At the PBEsol+SOC level, hexagonal LiNi5 in P-62m, #189 shows a net magnetic moment μ of 0.42 μ_B/atom.

At the HISS level, tetragonal ReCoIn in I4mm, #107 shows a net magnetic moment μ of 0.39 μ_B/atom.

According to DFT (r2SCAN), tetragonal Ta4RhFe3 in P4/mmm, #123 (+0.75% shear strain between [100] and [001]) has a net magnetic moment μ of 0.52 μ_B/atom.

In experiments on unstrained Fe3S4 (Fd-3m), the saturation moment per atom is 0.4843 μB (powder, 10 K, magnetometry). According to rVV10+SOC, rhombohedral Fe3S4 (triiron tetrasulfide) in R-3m, #166 (on the lattice of Bi3S4) has a net magnetic moment μ of 0.86 μ_B/atom.

According to DFT (r2SCAN), ScCr2B6 in P6/mmm has a net magnetic moment μ of 0.41 μ_B/atom.

Measurements on LaFeO3 (orthorhombic perovskite, Pnma) find a saturation moment per atom of 0.0088 μB (single crystal, in a saturating field, weak ferromagnetic moment of canted antiferromagnet, bulk). At the optB88-vdW+U+SOC level, cubic perovskite lanthanum iron oxide shows a net magnetic moment μ of 1.00 μ_B/atom.

At the SOGGA level, rhombohedral NiMoCl6 in R-3, #148 shows a net magnetic moment μ of 0.00 μ_B/atom.

According to DFT (PBEsol), tetragonal Fe6Cu3PdNi2 in P4/mmm, #123 has a net magnetic moment μ of 1.46 μ_B/atom.